DFT results

Formula, Symmetry, System, Functional, Remark, Result, measured
TiIn, R-3m, -, r2SCAN, -, density of states within about 0.2 eV of the Fermi level 1.010 states/eV per atom; mean Fermi velocity 2.990 10⁵ m/s, -
MnPSe3, R-3, -, rev-vdW-DF2, not the ground state, formation energy -0.2 eV per atom, -
Ge3C, No. 115, -, PBEsol, -, volume 17 Å³ per atom, -
indium gallium aluminum oxide (InGa2AlO6), No. 146, uniaxial strain ε = -0.75% along [1-100], LDA, -, lattice constant a 5.010 Å; lattice constant c 13.53 Å; density 6.353 g/cm³; mean distance to the nearest neighbour 1.917 Å; shortest distance from Ga to its first shell of neighbours 1.902 Å; longest distance from Ga to its first shell of neighbours 2.107 Å, -
hafnium titanium nitride (Hf2Ti3N5), No. 12, under biaxial strain of -2.4% in the (001) plane, r2SCAN, -, density of states within about 0.2 eV of the Fermi level 0.377 states/eV per atom, -
tantalum vanadium sulfide (TaVS5), No. 6, -, PBE, -, density of states within about 0.2 eV of the Fermi level 0.444 states/eV per atom, -
WZ gallium(III) arsenide, -, at 2 GPa, PBE, without LO-TO splitting, highest zone-center phonon frequency 268 cm⁻¹, "GaAs (P63mc): highest zone-centre phonon = 267 cm⁻¹ (nanostructure, Raman scattering at room temperature)"
In2AsP, No. 115, uniaxial strain ε = +2% along [001], PET-OMAD-S (machine-learned potential), -, volume 27 Å³ per atom, -
GeBi2Se2Te2, No. 44, at 2 GPa, PBE, -, volume 31 Å³ per atom, -
cubic CsPbBr3, Pm-3m, -, PBE, doubtful: it includes the strain energy of another functional's geometry, energy relative to the Pnma structure 17.29 meV/atom, -
BaSrHfTiO6, No. 47, uniaxial strain ε = -2% along [001], PBEsol, -, longest distance from O to its first shell of neighbours 2.056 Å; mean transverse strain 0.524 %, -
GeSiO4, No. 65, -, r2SCAN+D3(BJ), -, calculated smallest direct gap 4.159 eV, -
calcium strontium titanium oxide (CaSrTi2O6), No. 38, -, mBJ, -, mean electron effective mass 0.85 electron masses, -
SnTi2HfO6, P4/mmm, at 6 GPa, optB88-vdW+U, -, density of states within about 0.2 eV of the Fermi level 0.159 states/eV per atom, -
CaMn2PAs, No. 156, -, PBE, -, bulk modulus 60 GPa, -
2H-silicon carbide, -, under biaxial strain of -0.75% in the (0001) plane, r2SCAN, -, lattice constant a 3.052 Å; lattice constant c 5.055 Å; density 3.265 g/cm³; mean distance to the nearest neighbour 1.872 Å; shortest distance from C to its first shell of neighbours 1.872 Å; longest distance from C to its first shell of neighbours 1.895 Å, "unstrained SiC (2H, P63mc): a = 3.076, c = 5.048 Å; unstrained SiC (α (2H), P63mc): density = 3.18 g/cm³ (single crystal, whiskers)"
NiAg, R-3m, -, PBEsol, -, net magnetic moment 0.1 μB per atom, -
Zr3PtS8, R-3m, -2% biaxial strain in the (11-20) plane, PBE, -, "hole mass (harmonic mean over directions) 0.577 m_e; energy relative to the unstrained cell 4.912 meV/atom; mean in-plane stress, positive in tension -1.690 GPa", -
indium aluminum antimonide (InAl5Sb6), No. 25, -, PET-MAD-S 1.6 (machine-learned potential), -, volume 30 Å³ per atom, -
CoPtTe2, P-3m1, -, PBE, -, density of states within about 0.2 eV of the Fermi level 0.758 states/eV per atom; mean Fermi velocity 4.047 10⁵ m/s, -
Pb-Sn compound PbSn, No. 221, -, PW91, doubtful: it includes the strain energy of another functional's geometry, energy relative to the P4/mmm structure -76.06 meV/atom, -
Hf-Ga compound HfGa, No. 187, -, LAK, -, volume 20 Å³ per atom, HfGa (Pbcm): volume = 18.35 Å³/atom (diffraction)
cadmium zinc sulfide (CdZnS2), No. 156, -, LDA, -, hole mass (harmonic mean over directions) 0.435 m_e, -
Co3Pd2Ge2Si3, No. 65, -, SevenNet-l3i5 (machine-learned potential), -, formation energy -0.3 eV per atom, -
gold chromium gallium oxide (AuCr2GaO4), No. 12, under biaxial strain of +2% in the (001) plane, PBEsol, not the ground state, "density of states within about 0.2 eV of the Fermi level 0.404 states/eV per atom; spin polarisation near the Fermi level 16.73 %; largest spin moment on one atom 2.202 μB; energy relative to the unstrained cell 7.278 meV/atom; mean in-plane stress, positive in tension 4.174 GPa", -
scandium platinum antimonide (ScPtSb), No. 216, in the ScNiSb lattice, PBE, -, calculated smallest direct gap 1.690 eV, -
KAlSTe, No. 25, -, PBEsol, -, volume 32 Å³ per atom, -
Ba4BiSb, I4mm, -0.8% biaxial strain in the (001) plane, PBE, -, lattice constant a 5.288 Å; lattice constant c 19.25 Å; density 5.430 g/cm³; mean distance to the nearest neighbour 3.608 Å; shortest distance from Sb to its first shell of neighbours 3.572 Å; longest distance from Sb to its first shell of neighbours 3.842 Å, -
Heusler MgNi2In, No. 225, under biaxial strain of +1.5% in the (001) plane, optB88-vdW, -, volume 15 Å³ per atom, -
lanthanum titanium oxide (La2TiO5), No. 62, uniaxial strain ε = -1% along [100], PBE, -, mean electron effective mass 2.27 electron masses, -
Ge3Si3N8, P-6, +0.8% biaxial strain in the (11-20) plane, PBE, -, "energy relative to the unstrained cell 1.575 meV/atom; mean in-plane stress, positive in tension 3.065 GPa", -
lanthanum scandium aluminum oxide (LaScAl2O6), No. 164, in the LaYAl2O6 lattice, PBE, -, calculated smallest direct gap 3.573 eV, -